| Compound | Space group | Case | Functional | Result | experiment |
|---|---|---|---|---|---|
| titanium trichloride (TiCl3) | - | atomically thin sheet | r²SCAN+rVV10 | maximum spin magnetic moment on a single atom 0.884 μB | - |
| MgCdCo4O8 | F-43m | - | DFT (PBE) | a-axis length 8.314 Å; calculated density 5.785 g cm⁻³; average nearest-neighbor distance 1.951 Å; minimum first-shell distance around Mg 2.017 Å; longest Mg–X distance (X = first-shell neighbor) 2.017 Å | - |
| β-brass (CuZn) | Pm-3m | - | DFT (PBEsol) | V/N 12.4 Å³ per atom | volume 12.77 Å³/atom (diffraction) |
| ordered Sn0.4375Ge0.125Si0.4375 | P3m1 | at 3 GPa | r2SCAN meta-GGA | electronic density of states near the Fermi level (within about 0.4 eV) 0.133 states/eV per atom | - |